DFT results

MnFeBr4, sheet, +4% uniaxial strain in its plane, at right angles to a shortest lattice vector
functional: r2SCAN
largest single-site spin moment (m_max): 4.475 μB

orthorhombic IrVSi2 (space group Pmc2_1), -2% (001) biaxial strain
functional: PET-MAD-S 1.6 (machine-learned potential)
volume per atom: 13.2 Å³ per atom

wurtzite boron phosphide
functional: LDA
remark: without LO-TO splitting
highest Γ-point phonon frequency: 824 1/cm
measured: BP (zinc blende, F-43m): highest zone-centre phonon = 794 cm⁻¹ (300 K, Raman scattering)

monoclinic Zn5MgO6 (space group Cm)
functional: HSE06@PBE
calculated bandgap energy: 2.82 eV

orthorhombic HfZrPb2O6 (space group Amm2)
functional: MACE-MPA-0 (machine-learned potential)
volume per atom: 14.9 Å³ per atom

CsRbFCl (space group P4mm), +1% uniaxial strain along [110]
functional: vdW-DF-cx
volume per atom: 33.8 Å³ per atom

TiSiC2 (space group R3m)
functional: PBEsol
calculated density: 3.582 g/cm³
mean NN distance: 1.927 Å
a-axis lattice constant: 3.169 Å
cell parameter along the c axis: 15.99 Å
⟨d⟩ from the Ti site to its 4 NNs: 2.010 Å

vacancy-ordered double perovskite rubidium hexabromostannate, -0.5% (110) biaxial strain
functional: PET-OMat-S+D3(BJ) (machine-learned potential)
strain-induced change in total energy: 0.155 meV atom⁻¹
mean biaxial stress (tension positive): -0.143 GPa

gamma-TiCu (space group P4/nmm)
functional: r2SCAN
min. optical phonon freq. at Γ (imag. as negative): 181.8 1/cm

Hf4Zr2CN5 (space group Cm)
functional: MACE-MPA-0 (machine-learned potential)
bulk modulus K: 268 GPa

rhombohedral Cd3MgS4 (space group R3m), uniaxially strained by +2.4% along [0001]
functional: PBEsol
remark: doubtful: the differences between the cells may be largely numerical noise or rounding
electron band mass: 0.15 m₀

trigonal SnSeTe (space group P3m1), +1% (0001) biaxial strain
functional: LDA
density of electronic states g(E) within roughly 0.2 eV on either side of the Fermi level: 0.518 states/eV per atom
⟨v_F⟩: 7.667 10⁵ m/s

hexagonal elemental mercury (Hg) (space group P6/mmm)
functional: r2SCAN+D3(BJ)
⟨v_F⟩: 10.34 10⁵ m/s

AlH3 (space group R-3c), at 1.5 GPa
functional: r2SCAN
volume per atom: 8.0 Å³ per atom
measured: AlH3 (Pnnm) at ambient pressure: volume = 9.52 Å³/atom (293 K, diffraction)

hexagonal WTaS2Se2 (space group P-6m2), +3% (0001) biaxial strain
functional: PBE
density of electronic states g(E) within roughly 0.2 eV on either side of the Fermi level: 0.448 states/eV per atom

NbWAlC (space group P-6m2), at 8 GPa
functional: PET-OMat-S (machine-learned potential)
volume per atom: 13.6 Å³ per atom

zinc-blende BeS (space group F-43m), -2% uniaxial strain along [001]
functional: r2SCAN
electron band mass: 0.37 m₀

chalcopyrite AIS (space group I-42d), -1% (110) biaxial strain
functional: r2SCAN
electron band mass: 0.13 m₀

Te2MoO9 (space group Cmmm)
functional: PBEsol
volume per atom: 14.4 Å³ per atom

hexagonal zirconium mononitride (ZrN) (space group P6_3/mmc), in the NbN lattice
functional: WC
calculated bandgap energy: 0.00 eV
measured: unstrained ZrN (phase not stated): band gap = 0 eV (metallic, no gap)

hcp Al (space group P63/mmc)
functional: PBE
bulk modulus K: 76 GPa
measured: Al (Fm-3m): bulk modulus = 75.5 GPa (99.996% purity)

tetragonal lanthanum aluminum oxide (LaAlO3) (space group I4/mcm), uniaxially strained by +1% along [001]
functional: PET-MAD-S 1.6 (machine-learned potential)
strain-induced change in total energy: 0.806 meV atom⁻¹
uniaxial stress (tension positive): 2.360 GPa

rutile-type tungsten dioxide
functional: r2SCAN
formation energy from the elements: -2.02 eV atom⁻¹
measured: WO2 (P21/c): formation enthalpy = -570 kJ/mol, or -1.97 eV/atom (298 K)

hexagonal Co6TaW (space group P-6m2)
functional: r2SCAN
net spin moment: 0.37 μ_B/atom

tetragonal zinc tin antimonide (ZnSnSb2) (space group I-42d), P = 1 GPa
functional: r2SCAN
volume change: -1.981 %

orthorhombic In3P2Sb (space group C222_1)
functional: PBEsol
remark: doubtful: the gap is so narrow that the bands may be crossed or inverted
calculated bandgap energy: 0.12 eV

spinel magnesium scandium sulfide, Fd-3m input geometry
functional: PBEsol
formation energy from the elements: -1.84 eV atom⁻¹

IrNiCu2 (space group P4mm)
functional: PBEsol
product of resistivity and electron mean free path in the ab plane: 6.087 10⁻¹⁶ Ω m²
product of resistivity and electron mean free path along the c direction: 14.13 10⁻¹⁶ Ω m²

PtP2 (space group Pa-3), on the lattice of PtAs2
functional: PBEsol
c44: 76.17 GPa
Poisson's ratio (Voigt–Reuss–Hill average): 0.107
longitudinal sound velocity v_l (polycrystalline): 5.067 km/s
transverse acoustic velocity v_T in polycrystalline form: 3.362 km/s
Debye temperature from elastic constants: 419.0 K

tetragonal Ni2LaP2 (space group I4/mmm)
functional: r2SCAN
calculated bandgap energy: 0.00 eV
measured: band gap = 0 eV (a metal, no gap)

rhombohedral Ta2AgKO6 (space group R32)
functional: MACE-MPA-0 (machine-learned potential)
remark: doubtful
volume per atom: 13.0 Å³ per atom

monoclinic Cr4InTlO9 (space group C2/m)
functional: r2SCAN
net spin moment: 0.73 μ_B/atom